Calculated properties

Within PBE+D3, an atomically thin sheet of BiSbSe3 in R3m, rhombohedral (1-layer) (remark: doubtful) is found to have an electron affinity of 4.9 eV.
Ag2CuSn(100) surface in Pmn21, orthorhombic (slab thickness = 9.2 Å) was studied in PBEsol, where its mean distance to the nearest neighbour equals 2.766 Å, its distance between the film's outermost nuclei equals 7.130 Å and its shortest distance between two atoms equals 2.666 Å.
In experiments on undoped LuPO4 (I41/amd), the optical gap is 8.6 eV (host exciton creation energy). The Ti_Lu defect in zircon-type lutetium phosphate (1 in every 6 substituted) was studied in PBEsol, where its calculated widest gap near the Fermi level equals 2.946 eV and its calculated gap between filled and empty levels equals 0.561 eV.
Experiment gives bulk HfO2 (phase not stated) a smallest direct gap of 5.9 eV. hafnium oxide(100) surface in Pca21, orthorhombic (slab thickness = 5.2 Å) was studied in HSE06@PBE (remark: doubtful: a label or description may not fit the structure that was computed), where its calculated smallest direct gap equals 5.921 eV.
An atomically thin sheet of SnSb2Te4 in R-3m, rhombohedral (2-layer) was studied in r²SCAN, where its calculated band gap equals 0.5 eV.
Within HSE06+D3(BJ), the V_In× defect (site 2 of 3) in YSc2In3N6 in Cm, monoclinic (24-atom supercell) (remark: doubtful) is found to have a net spin moment of the cell of 3 μB.
Ga2AlAsSb2(100) surface in Imm2, orthorhombic (slab thickness = 4.3 Å) was studied in HSE06@PBE, where its calculated smallest direct gap equals 1.416 eV.
Within PET-OMat-S (machine-learned potential), Y2Sc3N5 in I4/mmm, tetragonal is found to have a volume of 13 Å³ per atom.
Cd3Se2Te(11-20) surface in P3m1, trigonal (slab thickness = 9.0 Å) was studied in LDA, where its ionization energy equals 5.7 eV.
ZrTiN2(110) surface in P4/mmm, tetragonal (slab thickness = 6.7 Å) was studied in PBE, where its mean distance to the nearest neighbour equals 2.152 Å, its distance between the film's outermost nuclei equals 4.640 Å and its shortest distance between two atoms equals 2.010 Å.
BaAg2SnSe4(001) surface in I222, orthorhombic (slab thickness = 4.3 Å) was studied in PBE, where its electron affinity equals 4.0 eV.
The Si_Ga defect in GaInSb2 in P3m1, trigonal (Si doping level: 25%) was studied in WC, where its density of states within about 0.4 eV of the Fermi level equals 0.195 states/eV per atom.